According to HSE06+D3(BJ), BiSb3S6 (Cm) has a computed E_g of 1.10 eV.
At the BEEF-vdW level, ScPtAgIn (F-43m) shows an atomic volume of 19.0 A^3/atom.
According to DFT-HSE06, cubic MnZrF6 (Fm-3m) (+1% biaxial strain in the (001) plane) has a magnetic moment of 0.62 Bohr magnetons per atom.
According to DFT-PBEsol, Fe6Ga3AlV2 (Immm) has an enthalpy of mixing ΔH_mix from the Fm-3m end members Fe2GaAl and Fe2GaV of 4.534 meV/atom, a VRH Poisson's ratio of 0.279, a longitudinal sound speed in the polycrystalline material of 6.856 km s⁻¹, a S-wave velocity of the polycrystalline material of 3.796 km s⁻¹ and a Debye temperature derived from elastic moduli of 560.6 K.
At the DFT-PBEsol level, CaZnGa (P63/mmc) shows an atomic volume of 20.5 A^3/atom.
According to DFT (LDA), CaPbTe2 (P4/mmm) has a m_e* of 0.12 m0.
According to DFT-PBEsol, In3P2Sb (I-4m2) (remark: without LO-TO splitting) has an ω_max(Γ) of 300 cm^-1. In the lab, In3P2Sb (alloy, F-43m) shows a highest zone-centre phonon of 295 cm⁻¹ (film, room-temperature Raman scattering).
According to PET-OMat-S (machine-learned potential), Sc2Te (I4/mmm) has an atomic volume of 22.9 A^3/atom.
At the HSE03 level, CaNi2AgZn2 (P-3m1) shows a compression modulus of 68 GPa.
According to DFT-PBEsol, CsIn3Br4 (Cmmm) has a compression modulus of 19 GPa.
According to rev-vdW-DF2, InGaAs2 (Cm) (remark: doubtful: it includes the strain energy of another functional's geometry) has a formation energy from the elements of -0.21 eV/atom.
According to PBEsol+D3+SOC, InAlPSb (R3m) (constrained to the GaAlPSb lattice) has a computed E_g of 0.00 eV.
At the PBE0 level, ZnAl2SnO6 (P-3m1) ((0001) in-plane biaxial strain of +2.4%) shows a computed minimum vertical band gap of 1.074 eV.
According to DFT-r2SCAN, BaNiSn2 (R-3m) has a formation energy from the elements of -0.50 eV/atom.
At the DFT-HSE06 level, Fe2CoGe (P4/mmm) (on the lattice of Fe2SiGe) shows a magnetic moment of 1.86 Bohr magnetons per atom. When unstrained Fe2CoGe (F-43m) is measured, the saturation moment per atom is 1.35 μB (polycrystal, 5 K, SQUID magnetometry at 5 T).
At the DFT-PBEsol level, Ca2HgCuP2 (P-6m2) shows an atomic volume of 20.2 A^3/atom.
At the DFT-r2SCAN level, Ga3Al5N8 (P3m1) shows an atomic volume of 10.8 A^3/atom.
According to DFT-PBEsol, ScRhCuMg (F-43m) (remark: doubtful: two programs disagree under PBEsol) has a resistivity ρ at 300 K of 16.1 micro-ohm cm.
At the DFT-PBEsol level, MnSi2 (P6222) shows a lowest q = 0 optical phonon frequency ν_opt (minus sign if imaginary) of 105.1 cm^-1.
According to HSE06+D3(BJ), Zr3S4Se2 (P3m1) has a computed E_g of 1.09 eV.
According to PBEsol+DMFT, TaMoCSe2 (P3m1) has a largest long-lived d-shell local moment in the paramagnetic state of 0.101 Bohr magnetons, a highest instantaneous on-site magnetic moment of the d electrons of 1.754 Bohr magnetons and a mass enhancement m*/m of 1.073.
According to SCAN, C40 TaSi2 (P6422) has a DOS near E_F (about ±0.2 eV) of 0.339 states/eV per atom.
According to PET-MAD-S 1.6 (machine-learned potential), RbK2NaBr4 (P2/m) has a formation energy from the elements of -2.02 eV/atom.
According to DFT-PBEsol, Mg2ScIn (P4/mmm) has a C13 of 31.88 GPa, a C33 of 93.76 GPa, a C44 of 47.12 GPa and a VRH Poisson's ratio of 0.286.